Compound	Symmetry	System	measured	Theory	Remark	Result
AuLa2Rh2	P4/mbm	(100) slab, film thickness 3.7 Å	-	HSEsol+SOC	-	calculated Eg 0.00 eV
Pt2RhZn	R-3m	-	-	PBEsol	-	longitudinal acoustic velocity (polycrystalline average) 4.712 km/s; aggregate shear-wave velocity VS 2.341 km/s; Debye temperature ΘD from the average sound velocity 322.9 K
rocksalt CrN	Fm-3m	Al on the Cr site (AlCr), 6.25% Al-doped	-	HSE06	not the ground state	density of states within about 0.4 eV of the Fermi energy 0.029 states/eV per atom; spin polarization near the Fermi level 83.85 %; net spin magnetization integrated over the cell 45 μB; largest local spin magnetic moment μ_spin 2.683 μB
Ag8Sn3	C2/m	(100) slab, film thickness 9.1 Å	-	PBEsol	doubtful	density of states within about 0.2 eV of the Fermi energy 0.379 states/eV per atom
Hg3Zn5Te8	Cm	neutral Te vacancy (site 3 of 6), 32-atom cell, from the pure elements	-	PET-OMat-S+D3(BJ) (machine-learned potential)	-	defect formation energy 3.04 eV
MnFeSi2	P4/mmm	neutral Fe-on-Mn antisite, 32-atom cell	-	PBEsol	-	density of states within about 0.4 eV of the Fermi energy 0.694 states/eV per atom
F6GaNi	R-3	-	-	r2SCAN	-	density of states within about 0.4 eV of the Fermi energy 0.084 states/eV per atom; spin polarization near the Fermi level -36.79 %; largest local spin magnetic moment μ_spin 2.248 μB
ZrTiSi	P31m	neutral Si vacancy (next to 6 Ti and 3 Zr), 27-atom cell, from the pure elements	-	PBEsol	-	defect formation energy 4.39 eV
Ti	C2/m	-	-	HSE06	-	density of states within about 0.4 eV of the Fermi energy 0.754 states/eV per atom
Mg2O8OsRu	P2	-	-	PBEsol	-	formation energy per atom -1.59 eV atom⁻¹
BiCu3Se4	Pmn2_1	-	-	HSE06	-	density of states within about 0.4 eV of the Fermi energy 0.463 states/eV per atom
Hf3Ta3VZr2	R3	-	-	LDA	-	reflectance (589 nm) 58.52 %; real part of the complex refractive index at 589 nm 2.509; 589 nm extinction coefficient 3.447; real part of the complex refractive index at 193 nm 1.113; 193 nm extinction coefficient 2.574
BaFe2H6	P6/mmm	(10-11) slab, film thickness 9.2 Å	-	HISS	-	largest local spin magnetic moment μ_spin 2.962 μB
Au5MnZn2	Pbam	neutral Mn-on-Zn antisite (MnZn), 32 atoms per supercell, pure elements as reference	-	PET-OMat-S (machine-learned potential)	-	defect formation energy 0.33 eV
AuCrSe4	P2/m	neutral Se vacancy (VSe) (next to 2 Cr and 1 Se), 24 atoms per supercell, pure elements as reference	-	BEEF-vdW	doubtful: it includes the strain energy of another functional's geometry	defect formation energy 1.01 eV
CrF8Sc2	C2/m	-	-	HSE06	-	calculated Eg 3.81 eV
L12 MnPd3	Pm-3m	neutral Mn vacancy (VMn), 32 atoms per supercell	-	HISS	-	density of states within about 0.4 eV of the Fermi energy 0.306 states/eV per atom; spin polarization near the Fermi level -38.33 %; net spin magnetization integrated over the cell 37.84 μB; largest local spin magnetic moment μ_spin 4.560 μB
GaAlAs2	P1	neutral Kr interstitial, 24-atom cell	-	PBEsol	-	calculated energy of the lowest unoccupied state relative to the highest occupied state 0.019 eV
Ga2Te5	C2/m	-	-	PET-OMAD-S+D3(BJ) (machine-learned potential)	-	formation energy per atom -0.18 eV atom⁻¹
pilsenite (Bi4Te3)	-	Pb on the Bi site (PbBi) (6-fold site), 1/16 substitution	-	r2SCAN	-	substitution energy -0.49 eV
Na6TeSeH2	Fm-3m	-	-	rVV10	-	Debye temperature ΘD from the average sound velocity 317.2 K
marrite (AgAsPbS3)	-	(001) slab, film thickness 7.2 Å	-	HSE06	-	surface energy σ 0.21 J/m²
Fe9La2Y	R-3m	-	-	r2SCAN	-	density of states within about 0.4 eV of the Fermi energy 0.778 states/eV per atom; spin polarization near the Fermi level -47.17 %; largest local spin magnetic moment μ_spin 2.768 μB
CoGa5U	P4/mmm	-	a = 4.233, c = 6.723 Å (diffraction)	PBEsol	-	lattice parameter a 4.178 Å; c lattice constant 6.595 Å